PtNiSi2(100) surface [Pmn21, #31], 5.3 Å film / GGA-PBE / work function Φ 4.67 eV
magnesium metavanadate [C2/m, #12], neutral Mg-on-vanadium antisite, 27-atom cell / r²SCAN / average outward movement of the atoms coordinating the defect site -0.017 Å / largest displacement of a host atom 0.991 Å
ordered Mg0.25Zn0.75S [P-43m, #215] / LDA / atomic volume 19.6 Å³/atom
ordered CdTe0.25Se0.75 [P-43m, #215] / r²SCAN / frequency of the highest optical mode at Γ in the computed cell 173.2 cm⁻¹ / mixing enthalpy with respect to F-43m CdTe and F-43m CdSe 11.71 meV/atom
BeZn3O4 [Cm, #8], substitutional Cu impurity at the Zn site (site 2 of 3), 16.7% Cu / AM05 / net spin magnetic moment per cell 1 μB / largest single-site spin moment (m_max) 0.528 μB
silica [Pna21, #33] / mBJ / calculated largest energy gap near the Fermi level 8.737 eV / calculated E_gap (HOMO-LUMO) 8.737 eV [experiment: SiO2 (amorphous, fused silica): band gap = 8.7 eV]
SnSi4Ge2C3 [Cm] / optB88-vdW / calculated energy gap 0.00 eV
ordered HfSe0.5S1.5 [Cm, #8] / PBE+D3(BJ) / E_f -1.61 eV/atom
MgSnPb3Se3Te2 [Cm, #8] / GGA-PBE / atomic volume 30.3 Å³/atom
rock-salt scandium nitride / TPSS / N(E) within ~0.4 eV of E_F 0.034 states/eV per atom
In4PN3 [P-43m], Te substituting for P, 1 in 4 / GGA-PBEsol (remark: doubtful: it includes the strain energy of another functional's geometry) / substitution energy 0.71 eV
InSb, (110) film, about 9 Å thick, with P for the outermost Sb / r²SCAN / E_vac − E_VBM 5.08 eV
BAl3P2As2 [P3m1], neutral O interstitial, 32-atom cell / LDA / calculated largest energy gap near the Fermi level 0.531 eV / calculated E_gap (HOMO-LUMO) 0.531 eV
YCu [Pm-3m] / AM05 / N(E) within ~0.4 eV of E_F 0.700 states/eV per atom / shear modulus (VRH average) 41.19 GPa / Hill-averaged Young's modulus 106.2 GPa / stiffness matrix element C11 130.9 GPa / stiffness matrix element C12 60.44 GPa / stiffness matrix element C44 45.72 GPa [experiment: C11 = 116 GPa, C12 = 47.7 GPa, C44 = 32.3 GPa (300 K, experiment quoted from Morris et al. 2004)]
Y2Al3SnSi(010) surface [Cm, #8], 6.2 Å film / r²SCAN (remark: doubtful: it includes the strain energy of another functional's geometry) / specific surface energy 1.12 J/m^2
Sn3SSe5 [R3, #146], two-dimensional structure, 2 layers / HSE06@PBE / calculated energy gap 1.42 eV [experiment: bulk Sn3SSe5 (alloy, P-3m1): optical gap = 1.41 eV (300 K, piezoreflectance)]